1. wurtzite zinc(II) sulfide, (0001)-plane biaxial strain: -3%: PBEsol+D3 volume 18 A^3/atom; vs measured: unstrained ZnS (P63mc): volume = 19.81 Å³/atom (diffraction)